Computed values

- tetragonal CFN (space group #107), under 4 GPa pressure: PET-OMAD-S+D3(BJ) (machine-learned potential) volume per atom 12.9 Å^3/atom
- monoclinic InB3P3As (space group #8): r2SCAN volume per atom 15.4 Å^3/atom
- triclinic C7H3ClN2O2 (space group #2), uniaxial strain ε = -1.6% along [010]: r2SCAN+D3(BJ) volume per atom 12.1 Å^3/atom [experiment: unstrained C7H3ClN2O2 (P-1): volume 12.91 Å³/atom (294 K, diffraction)]
- monoclinic barium orthovanadate (space group #12): r2SCAN volume per atom 15.9 Å^3/atom [experiment: Ba3V2O8 (R-3m): volume 15.70 Å³/atom (diffraction)]
- GaSiSbN4 (space group R3): TM (remark: doubtful: the cell isn't fully relaxed) volume per atom 17.1 Å^3/atom
- rhombohedral Ti3Y5N8 (space group #166), uniaxial strain ε = -1.6% along [1-100]: HISS volume per atom 12.1 Å^3/atom
- monoclinic Sc2GeO5 (space group #15): r2SCAN volume per atom 12.7 Å^3/atom [experiment: volume 12.69 Å³/atom (diffraction)]
- FeNi5As (space group P4/mmm): LDA volume per atom 11.3 Å^3/atom
- Sc3Ga2Al2N7 (space group R3m), -1.2% uniaxial strain along [11-20]: HSE06 volume per atom 9.8 Å^3/atom
- rhombohedral Ga2BaB2O7 (space group #155): r2SCAN volume per atom 15.7 Å^3/atom [experiment: Ga2BaB2O7 (Cmcm): volume 12.36 Å³/atom (diffraction)]
- Cu2SiTe3 (space group Cc): r2SCAN volume per atom 26.0 Å^3/atom
- Ag4SbBi (space group F-43m): PBEsol volume per atom 20.4 Å^3/atom
- rhombohedral zinc orthogermanate, uniaxial strain ε = -1% along [0001]: PET-OMAD-S+D3(BJ) (machine-learned potential) volume per atom 13.1 Å^3/atom [experiment: unstrained Zn2GeO4 (R-3): volume 13.41 Å³/atom (diffraction)]
- BeMn4Se3Te2 (space group Imm2): SevenNet-l3i5 (machine-learned potential) (remark: not the ground state) volume per atom 26.6 Å^3/atom
- orthorhombic C4H10N2O4 (space group #19), under 2 GPa pressure: HSE06+D3(BJ) volume per atom 7.4 Å^3/atom [experiment: C4H10N2O4 (P212121) at ambient pressure: volume 8.11 Å³/atom (diffraction)]
- Fe7Nb6 μ phase: SevenNet-0 (machine-learned potential) volume per atom 14.2 Å^3/atom
- orthorhombic Mo2V3NbSi2 (space group #25), uniaxial strain ε = +1.5% along [010]: PBEsol volume per atom 13.9 Å^3/atom
- trigonal SnZrS2Te2 (space group #164): LDA volume per atom 25.4 Å^3/atom
- orthorhombic Co2Nb2GeSi (space group #26), under 12 GPa pressure: r2SCAN volume per atom 12.9 Å^3/atom
- orthorhombic lithium metatantalate (space group #62), under 6 GPa pressure: HSE06 volume per atom 9.4 Å^3/atom [experiment: LiTaO3 (R3c) at ambient pressure: volume 10.57 Å³/atom (293 K, diffraction)]
- tetragonal TiAlAuSe4 (space group #82): LDA volume per atom 23.5 Å^3/atom
- WSeTe (space group Cm): r2SCAN+D3(BJ) volume per atom 23.6 Å^3/atom
- CaSn2Cu3O6 (space group P4mm): r2SCAN+D3(BJ) volume per atom 14.6 Å^3/atom
- monoclinic Sn2TaSe6 (space group #12): r2SCAN+D3(BJ) volume per atom 25.9 Å^3/atom
- tetragonal lithium hexafluorotitanate (space group #136), (100) in-plane biaxial strain of +2.4%: r2SCAN volume per atom 10.7 Å^3/atom [experiment: unstrained Li2TiF6 (P42/mnm): volume 10.64 Å³/atom (diffraction)]
- monoclinic C10H6Al2F4N4 (space group #12): HSE06+D3 volume per atom 12.1 Å^3/atom
- trigonal Hg4S2SeTe (space group #156): Stillinger-Weber (force field) volume per atom 27.7 Å^3/atom
- orthorhombic HMnOBr (space group #36): r2SCAN volume per atom 14.8 Å^3/atom
- L12 InAg3: PBEsol volume per atom 17.7 Å^3/atom [experiment: volume 17.79 Å³/atom (diffraction)]
- tetragonal PbCu3Pd4 (space group #139): r2SCAN volume per atom 14.7 Å^3/atom
- hexagonal scandium monotelluride (space group #194): HISS volume per atom 24.9 Å^3/atom [experiment: volume 24.71 Å³/atom (293 K, diffraction)]
- orthorhombic Ni6CrW (space group #25), uniaxial strain ε = +2% along [010]: SevenNet-0 (machine-learned potential) volume per atom 11.6 Å^3/atom